Compound	Space group	System	observed	Functional	Result
rhombohedral ordered Ga0.2Al0.8P(11-20) slab	R3m	7.8 Å thick film	-	PBE+D4	VBM depth below vacuum 5.89 eV
trigonal ordered AlP0.5As0.5(11-20) slab	P3m1	15.7 Å thick film	-	HSE06@PBE	calculated bandgap 2.26 eV
trigonal ScYAlN3	P3m1	-	-	DFT-LDA	calculated bandgap 0.17 eV
hexagonal AlCu(11-20) slab	P-6m2	6.9 Å thick film	-	DFT (PBEsol)	vacuum work function 4.19 eV
LaNiC2	Amm2	-	-	DFT (PBE)	formation energy from the elements -0.32 eV/atom
cubic indium	Im-3m	-	In (I4/mmm): volume 26.14 Å³/atom (diffraction)	SevenNet-0 (machine-learned potential)	cell volume per atom 27.8 Å³ per atom
chalcopyrite magnesium silicon arsenide(1 1 0) slab	-	8.4 Å thick film	-	HSEsol	VBM depth below vacuum 5.65 eV
orthorhombic magnesium orthostannate(1 0 0) slab	Pbam	7.8 Å thick film	-	revTPSS	EA 4.57 eV